AM05 run on WCu3 (Pm-3m), on the lattice of WRu3 (remark: without LO-TO splitting) finished: highest zone-center phonon frequency = 143 cm⁻¹
LDA run on β-copper mercury iodide, uniaxial [001] strain of +3%, laterally clamped (remark: without LO-TO splitting) finished: highest zone-center phonon frequency = 159 cm⁻¹
PBEsol run on Cu₂P₂Zr (P3̄m1) (remark: without LO-TO splitting) finished: highest zone-center phonon frequency = 351 cm⁻¹
PET-OMAD-S (machine-learned potential) run on Al₂Bi₄SnZn (I4̄2m) (remark: without LO-TO splitting) finished: highest zone-center phonon frequency = 275 cm⁻¹
PET-MAD-S 1.6 (machine-learned potential) run on MgZn4Se5 (I-4m2) (remark: without LO-TO splitting) finished: highest zone-center phonon frequency = 338 cm⁻¹
PBEsol run on As₃La₆SbSe₂ (C2) (remark: without LO-TO splitting) finished: highest zone-center phonon frequency = 179 cm⁻¹
optB86b-vdW run on CoMn (Pmma), under 8 GPa pressure (remark: without LO-TO splitting) finished: highest zone-center phonon frequency = 336 cm⁻¹
PBEsol run on Cu4Si (I4/m), +1.5% uniaxial strain along [001] (remark: without LO-TO splitting) finished: highest zone-center phonon frequency = 281 cm⁻¹
PBEsol run on Bi₃O₄Se₂Y (Amm2), (001)-plane biaxial strain: +1%, cell clamped out of plane (remark: without LO-TO splitting) finished: highest zone-center phonon frequency = 509 cm⁻¹
HSE06 run on rutile tin dioxide (P4₂/mnm), strained +1.2% in shear between [001] and [110] (remark: without LO-TO splitting) finished: highest zone-center phonon frequency = 776 cm⁻¹ [measured: unstrained SnO2 (rutile, P42/mnm): highest zone-centre phonon 777 cm⁻¹ (single crystal, B2g mode)]
PBEsol run on Hf₃Sn (Pm3̄n) (remark: without LO-TO splitting) finished: highest zone-center phonon frequency = 207 cm⁻¹
r2SCAN+rVV10 run on PtS₂Se₄Zr₂ (P3m1) (remark: without LO-TO splitting) finished: highest zone-center phonon frequency = 323 cm⁻¹
PBEsol run on ordered In₀.₂₅Ga₀.₇₅As (Pmm2), +0.5% isotropic strain within the (010) plane (remark: without LO-TO splitting) finished: highest zone-center phonon frequency = 258 cm⁻¹
r2SCAN run on RbKNa2Se2 (P4mm) (remark: without LO-TO splitting) finished: highest zone-center phonon frequency = 205 cm⁻¹
HISS run on CaF₆MgRb₂ (Fm3̄m), under 4.5 GPa pressure (remark: without LO-TO splitting) finished: highest zone-center phonon frequency = 525 cm⁻¹
r2SCAN run on MgLa2SnO6 (R-3) (remark: without LO-TO splitting) finished: highest zone-center phonon frequency = 682 cm⁻¹ [measured: MgLa2SnO6 (P21/c): highest zone-centre phonon 668.6 cm⁻¹ (powder, Raman)]